We ran GGA-PBEsol on TiHf2VO8 in C222 (-2% biaxial strain in the (100) plane) and found that its mean atomic volume is 12.2 A^3/atom.

We ran SOGGA11 on ScMn2Al5 in I4/mmm (remark: doubtful: it includes the strain energy of another functional's geometry) and found that its heat of formation is -0.34 eV/atom.

When A15 Cr3Pt in Pm-3n (+2.25% biaxial strain in the (111) plane) is calculated with r²SCAN-L, the calculated E_g is 0.00 eV.

We ran GGA-PBEsol on YMnCuP2 in I-4m2 (remark: not the ground state) and found that its magnetic moment per atom is 0.34 Bohr magnetons per atom.

We ran GGA-PBEsol on ZrCoSi in Pnma (+1.2% biaxial strain in the (010) plane) and found that its electronic DOS in a window of about ±0.4 eV centered on the Fermi energy is 0.720 states/eV per atom, its elastic strain energy is 3.840 meV per atom and its average in-plane stress (σ_xx + σ_yy)/2 (tensile > 0) is 3.486 GPa.

We ran rSCAN on K2ZrTaO6 in Fm-3m (remark: doubtful: it includes the strain energy of another functional's geometry) and found that its heat of formation is -2.81 eV/atom.

We ran vdW-DF-cx on C8H2Cl4O4 in C2/m and found that its calculated E_g is 3.39 eV.

When Ag2SiSeTe2 in Cmc2_1 (-1.6% biaxial strain in the (100) plane) is calculated with r²SCAN, the unit-cell edge length a is 13.39 Å, the b lattice parameter is 7.385 Å, the lattice parameter c is 6.796 Å, the ρ is 5.711 g/cm3, the mean distance to the closest neighbouring atom is 2.499 Å and the shortest Si–neighbor distance in the first coordination shell is 2.349 Å.

We ran r²SCAN+SOC on Y2CoPt in P4/mmm (on the lattice of Y2CoNi) and found that its magnetic moment per atom is 0.18 Bohr magnetons per atom.

We ran GGA-PBEsol on ordered PuSe0.25S0.75 in Pm-3m (+0.8% biaxial strain in the (001) plane) and found that its magnetic moment per atom is 2.80 Bohr magnetons per atom.

We ran r²SCAN on FeV2InN in P4/mmm (on the lattice of FeCo2InN) and found that its second-order elastic constant C13 is 183.6 GPa, its second-order elastic constant C33 is 433.2 GPa, its second-order elastic constant C44 is 141.3 GPa, its largest on-site spin moment is 2.104 μB, its Poisson's ratio (Voigt–Reuss–Hill average) is 0.322 and its longitudinal acoustic velocity (polycrystalline average) is 7.192 km s⁻¹.

When SrAgAl3Ga3 in P4mm is calculated with r²SCAN (remark: doubtful), the electronic DOS in a window of about ±0.2 eV centered on the Fermi energy is 0.224 states/eV per atom.

We ran SevenNet-0 (machine-learned potential) on AgZn2GaTe4 in I-42m and found that its second-order elastic constant C44 is 17.07 GPa, its Poisson's ratio (Voigt–Reuss–Hill average) is 0.354, its longitudinal acoustic velocity (polycrystalline average) is 3.184 km s⁻¹, its isotropic aggregate V_S is 1.513 km s⁻¹ and its θ_D from the mean sound velocity is 162.0 K.

When Ni12AlP3 in P4/mmm is calculated with HSE, the heat of formation is -0.27 eV/atom.

We ran r²SCAN on Re5Ag3 in Cmm2 and found that its ρ is 16.57 g/cm3, its mean distance to the closest neighbouring atom is 2.656 Å, its unit-cell edge length a is 2.874 Å, its b lattice parameter is 4.559 Å, its lattice parameter c is 19.19 Å and its average distance from the Re site to its 14 nearest neighbors is 2.901 Å.

When Co2Hf3Ge4 in C2/m is calculated with GGA-PBEsol (remark: without LO-TO splitting), the highest optical phonon frequency at Γ is 319 cm^-1.

We ran HISS on LiCuAg3Zn4 in Imm2 (+1% biaxial strain in the (010) plane) and found that its calculated E_g is 0.00 eV.

When plutonium dodecaboride in Fm-3m (+2% uniaxial strain along [001]) is calculated with HSE, the magnetic moment per atom is 0.36 Bohr magnetons per atom.

We ran PBEsol+DMFT on CrWP8 in C2 and found that its highest long-lived on-site d-electron moment in the paramagnetic (PM) phase is 0.086 μB, its maximum instantaneous local moment of a d shell is 1.826 μB and its quasiparticle mass renormalization is 1.083.

We ran r²SCAN on Sc3Ga in P63/mmc and found that its unit-cell edge length a is 6.246 Å, its lattice parameter c is 4.986 Å, its ρ is 4.034 g/cm3, its mean distance to the closest neighbouring atom is 3.021 Å and its closest interatomic contact involving gallium is 3.040 Å.

We ran EAM (force field) on gamma′-trinickel aluminide (+1% biaxial strain in the (001) plane) and found that its mean atomic volume is 11.0 A^3/atom.

We ran r²SCAN on La3Ni2S6 in I4/mmm (+1.2% biaxial strain in the (001) plane) and found that its electronic DOS in a window of about ±0.4 eV centered on the Fermi energy is 0.465 states/eV per atom, its elastic strain energy is 3.577 meV per atom and its average in-plane stress (σ_xx + σ_yy)/2 (tensile > 0) is 2.120 GPa.

When MnCu2Ga in Fm-3m (started as Fm-3m) is calculated with MACE-MPA-0 (machine-learned potential), the G_VRH is 33.84 GPa, the Hill Young's modulus E_H is 92.30 GPa, the second-order elastic constant C11 is 123.8 GPa, the second-order elastic constant C12 is 107.7 GPa, the second-order elastic constant C44 is 78.41 GPa and the Poisson's ratio (Voigt–Reuss–Hill average) is 0.364.

When ordered Mo0.5W0.5N2 in P-6m2 is calculated with GGA-PBEsol, the conduction-band effective mass is 0.69 m₀.

When PbLa2O4 in Fd-3m is calculated with MACE-MPA-0 (machine-learned potential), the G_VRH is 17.81 GPa, the Hill Young's modulus E_H is 49.29 GPa, the second-order elastic constant C11 is 92.87 GPa, the second-order elastic constant C12 is 59.79 GPa, the second-order elastic constant C44 is 18.71 GPa and the Poisson's ratio (Voigt–Reuss–Hill average) is 0.384.

We ran r²SCAN on La4Al3Cd in C2/m and found that its θ_D from the mean sound velocity is 260.9 K.

When CuGa2PS2 in I-4m2 is calculated with r²SCAN, the heat of formation is -0.64 eV/atom.

Experimentally, ScP (Fm-3m) has a volume of 18.74 Å³/atom (diffraction). When rock-salt ScP in Fm-3m is calculated with GGA-PBEsol, the mean atomic volume is 18.1 A^3/atom.

We ran GGA-PBEsol on AlHf2NbO8 in I-4m2 (-2.4% biaxial strain in the (001) plane) and found that its median photon energy hν for optical transitions is 8.151 eV, its elastic strain energy is 17.03 meV per atom and its average in-plane stress (σ_xx + σ_yy)/2 (tensile > 0) is -9.467 GPa.

When CaSi2O5 in C2/c (on the lattice of CaGe2O5) is calculated with M06, the calculated E_g is 6.30 eV.

We ran GGA-PBEsol on ordered Zr3Ga0.5Al0.5 in P-6m2 and found that its heat of formation is -0.32 eV/atom.

We ran rev-vdW-DF2 on B3N2P in Fmm2 (remark: doubtful: the gap is so narrow that the bands may be inverted) and found that its conduction-band effective mass is 0.45 m₀.